Calculated properties

| Crystal | Symmetry | Case | Theory | Remark | net spin moment [μB per atom] | lab value |
|---|---|---|---|---|---|---|
| Sr3MgFe2O6 | P4/mmm | - | HSE06 | - | 0.67 | - |
| VMoN2 | P4/mmm | on the lattice of HfMoN2 | AM05 | - | 0.20 | - |
| MnFe2Ni3 | P2/m | -0.75% (001) biaxial strain | LDA | - | 1.24 | - |
| hexagonal iron monogermanide | P6/mmm | FM | WC | - | 0.67 | FeGe (cubic B20, P213): saturation moment per atom = 0.5 μB |
| NiPt | P2 | - | LDA (VWN) | - | 0.47 | Ni0.5Pt0.5 (alloy, Fm-3m): saturation moment per atom = 0.22 μB (average moment per atom) |
| NiIrCl6 | C2 | uniaxial ε_[100] = -4.5%, ε⊥ = 0 | PBE+D3(BJ) | - | 0.13 | - |
| GdPtGe2 | Immm | - | PBE+U | - | 0.00 | - |
| Fe5B3O9F | Cm | - | PBE+U | - | 0.22 | - |
| Mg2CuO3 | Immm | - | GGA-PBE | - | 0.16 | - |
| Sr4Mn6MoO16 | I-43m | - | r²SCAN | - | 0.89 | - |
| V6W6Fe | R-3m | - | GGA-PBE | - | 0.00 | - |
| Ni9Al2Ge | P4/mmm | +2.25% (100) biaxial strain | GGA-PBEsol | doubtful | 0.11 | - |
| D022 VPt3 | - | using the VAl3 cell parameters | GGA-PBE | - | 0.16 | unstrained VPt3 (I4/mmm): saturation moment per atom = 0.025 μB (4.2 K, high-field magnetization to 150 kOe) |
| MnPtPdNi | Pmmm | - | GGA-PBEsol | - | 1.14 | - |
| MnBi2Te4 | R-3m | +3% biaxial strain in the (0001) plane, other dimensions held | LDA | - | 0.71 | - |
| CoNi2WO6 | R3 | under 2 GPa | GGA-PBE | - | 0.30 | - |
| TiVFe2 | P4/mmm | +1% biaxial strain in the (001) plane | GGA-PBEsol | - | 0.17 | - |
| Ba3NiGaO6 | R-3c | - | PBE+U | - | 0.09 | - |
| CuGaCr2Se6 | R3 | - | GGA-PBEsol | - | 0.44 | - |
| CsMnCrF6 | Imma | - | r²SCAN | - | 0.89 | - |
| PtNi5 | P2/m | uniaxially strained by +0.75% along [010] | optB88-vdW | - | 0.59 | - |
| vanadium(IV) telluride (VTe2) | - | two-dimensional crystal | WC | doubtful | 0.20 | - |
| FeCoPtNi | Pmm2 | uniaxially strained by +0.8% along [010] | GGA-PBEsol | - | 1.36 | unstrained FeCoPtNi (alloy, Fm-3m): saturation moment per atom = 1.452 μB (50 K, isothermal magnetization) |
| Bi2RuFeO6 | C2/m | under 1.5 GPa | LDA | - | 0.44 | - |
| ordered FeGe0.5Si0.5 | P-6m2 | - | r²SCAN | - | 0.87 | FeGe0.5Si0.5 (alloy, P213): saturation moment per atom = 0.1 μB (polycrystal, spontaneous moment) |
| VAsCl | Amm2 | uniaxial ε_[001] = -2.4%, ε⊥ = 0 | PBE+D3(BJ) | - | 0.00 | - |
| VNbO2Se2 | Cmmm | - | HSE06 | - | 0.00 | - |
| Ru2Co2Cu3Al7 | P4mm | +0.8% (001) biaxial strain | GGA-PBE | - | 0.02 | - |
| ordered Ba0.5Sr0.5CrO3 | Fm-3m | +3% (001) biaxial strain | GGA-PBEsol | - | 0.00 | - |
| LiFeSnO4 | I-4m2 | - | PBE+U | - | 0.00 | - |
| Fe2CoPt3Ni2 | Pmmm | - | GGA-PBEsol | - | 1.29 | - |
| CrNbS2Se2 | P2/m | - | rev-vdW-DF2 | - | 0.41 | - |